{"formula": "tetragonal AsBaPt₂", "sg": "I4̄2d", "case": "at a pressure of 1.5 GPa", "xc": "HSE06", "average volume per atom [Å^3/atom]": 27.1}
{"formula": "LiIrSe2", "sg": "R-3m", "case": "+1.5% biaxial strain in the (11-20) plane", "xc": "r²SCAN", "remark": "without LO-TO splitting", "highest-frequency Γ mode without LO–TO splitting [1/cm]": 210}
{"formula": "orthorhombic Br₂ClCs₃", "sg": "Cmcm", "xc": "r²SCAN", "CBM effective mass [m₀]": 0.41}
{"formula": "Zr4CN", "sg": "Cmmm", "case": "-2% biaxial strain in the (010) plane", "xc": "PBEsol", "average volume per atom [Å^3/atom]": 15.7}
{"formula": "monoclinic HTi₂", "sg": "C2/m", "xc": "N12", "electronic density of states near the Fermi level (within about 0.2 eV) [states/eV per atom]": 1.154, "mean Fermi speed [10⁵ m/s]": 3.136}
{"formula": "orthorhombic Ag₂In", "sg": "Cmcm", "xc": "WC", "theoretical Eg [eV]": 0.00}
{"formula": "rhombohedral ordered Ga₀.₅Al₀.₅N", "sg": "R3̄m", "case": "at a pressure of 3 GPa", "xc": "PBEsol", "theoretical minimum direct band gap [eV]": 2.573}
{"formula": "Zn3V2O8", "sg": "Cmce", "xc": "r²SCAN+D3(BJ)-ATM", "average volume per atom [Å^3/atom]": 11.0}
{"formula": "wurtzite beryllium sulfide", "case": "biaxial ε∥ = -1%, (0001) plane", "xc": "AM05", "theoretical Eg [eV]": 3.41, "experiment": "unstrained BeS (F-43m): band gap = 5.5 eV"}
{"formula": "tetragonal Cl₄Cu₂Fe", "sg": "I4̄2m", "xc": "LDA+U", "maximum site-projected spin moment [Bohr magnetons]": 3.691}
{"formula": "tetragonal ordered Mg₀.₅Hg₀.₅Te", "sg": "P4̄m2", "xc": "PBEsol", "remark": "without LO-TO splitting", "highest-frequency Γ mode without LO–TO splitting [1/cm]": 249}
{"formula": "tetragonal Ba₃S₇Ti₂", "sg": "I4/mmm", "xc": "PBEsol", "bulk modulus [GPa]": 68}
{"formula": "MnRhPtIn", "sg": "F-43m", "xc": "r²SCAN", "electronic density of states near the Fermi level (within about 0.2 eV) [states/eV per atom]": 0.292, "mean Fermi speed [10⁵ m/s]": 7.303, "near-EF spin polarization [%]": 31.83, "maximum site-projected spin moment [Bohr magnetons]": 4.174}
{"formula": "rutile tin dioxide", "sg": "P4₂/mnm", "xc": "HSE06", "average volume per atom [Å^3/atom]": 12.0, "experiment": "volume = 11.92 Å³/atom (diffraction)"}
{"formula": "orthorhombic AuGeLa₂", "sg": "Amm2", "xc": "optB88-vdW", "average volume per atom [Å^3/atom]": 27.8}
{"formula": "trigonal C₃Nb₄Ti₂", "sg": "P3̄m1", "xc": "r²SCAN", "electronic density of states near the Fermi level (within about 0.2 eV) [states/eV per atom]": 0.818}
{"formula": "trigonal ordered AlP₀.₅As₀.₅", "sg": "P3m1", "case": "+3% axial strain along [0001] at fixed cross-section", "xc": "DD-r²SCANH", "theoretical Eg [eV]": 2.48}
{"formula": "hexagonal CN₄Nb₄Ti", "sg": "P6̄m2", "xc": "r²SCAN", "e-ph resistivity at 300 K (I ∥ ab) [uOhm cm]": 23.75, "phonon-limited resistivity along the c axis at 300 K [uOhm cm]": 499.7, "electron-phonon interaction constant lambda": 0.483, "average distance an electron travels between collisions at 300 K [nm]": 5.877}
{"formula": "FrTlIBr", "sg": "P2/m", "xc": "optB86b-vdW", "average volume per atom [Å^3/atom]": 46.6}
{"formula": "cubic BiLuO₆Ra₂", "sg": "Fm3̄m", "xc": "LDA", "remark": "doubtful", "harmonic average of the effective mass of holes over crystal directions [m₀]": 1.056}
{"formula": "HfSn2GeO8", "sg": "Pmmm", "xc": "r²SCAN+rVV10", "CBM effective mass [m₀]": 0.28}
{"formula": "orthorhombic GeIn₅", "sg": "Cmmm", "xc": "r²SCAN", "average volume per atom [Å^3/atom]": 25.0}
{"formula": "trigonal LiSScTe", "sg": "P3m1", "xc": "LDA+SOC", "minimum optical phonon frequency ω_min at the Γ point (imaginary modes negative) [1/cm]": 113.6}
{"formula": "orthorhombic PWO", "sg": "Cmcm", "xc": "PBEsol", "formation enthalpy [eV atom⁻¹]": -1.91, "experiment": "PbWO4 (tetragonal, I41/a): formation enthalpy = -1121.3 kJ/mol (298 K)"}
{"formula": "tetragonal ordered CeMnSi₀.₅Ge₀.₅", "sg": "P4mm", "xc": "HSEsol", "theoretical Eg [eV]": 0.00}
{"formula": "tetragonal CaNPd", "sg": "P4₂/mmc", "case": "same cell size and shape as CaNiN", "xc": "optB86b-vdW", "electronic density of states near the Fermi level (within about 0.2 eV) [states/eV per atom]": 0.299}
{"formula": "monoclinic HgSc₂Se₂Te₂", "sg": "C2", "case": "same cell size and shape as HgGa₂Se₂Te₂", "xc": "GW (G0W0@HSE06)", "theoretical minimum direct band gap [eV]": 2.604}
{"formula": "cubic AlCo₂Fe", "sg": "Fm3̄m", "case": "under uniaxial strain of -2.4% in the [001] direction", "xc": "r²SCAN", "calculated density [g/cc]": 7.415, "⟨dNN⟩ [Å]": 2.444, "distance from aluminum to the closest atom in its first coordination shell [Å]": 2.444, "distance from Al to its farthest first-shell neighbor [Å]": 2.444, "average transverse strain [%]": 0.821}
{"formula": "monoclinic ordered Cs₀.₅Rb₀.₅AuTeSe₂", "sg": "C2", "case": "under uniaxial strain of -0.5% in the [100] direction", "xc": "PBEsol", "remark": "doubtful", "one-third of the trace of the high-frequency dielectric tensor": 10.27, "directionally averaged long-wavelength refractive index": 3.205}
{"formula": "monoclinic Ag₃BiCd₂O₆", "sg": "C2/m", "case": "biaxial ε∥ = -1%, (010) plane", "xc": "r²SCAN", "remark": "without LO-TO splitting", "highest-frequency Γ mode without LO–TO splitting [1/cm]": 594}
{"formula": "orthorhombic InMg₂Rh₃", "sg": "Cmmm", "case": "under uniaxial strain of -0.75% in the [100] direction", "xc": "PET-OMat-S (machine-learned potential)", "total energy per atom referenced to zero strain [meV atom⁻¹]": 0.475, "tension-positive uniaxial stress [GPa]": -1.278}
{"formula": "monoclinic Nb₂Se₆Sr", "sg": "C2/m", "xc": "r²SCAN", "calculated density [g/cc]": 4.665, "⟨dNN⟩ [Å]": 2.514, "length of lattice vector a [Å]": 12.53, "b lattice parameter [Å]": 4.890, "c-axis length [Å]": 9.507, "angle β between the conventional lattice vectors a and c [deg]": 114.0}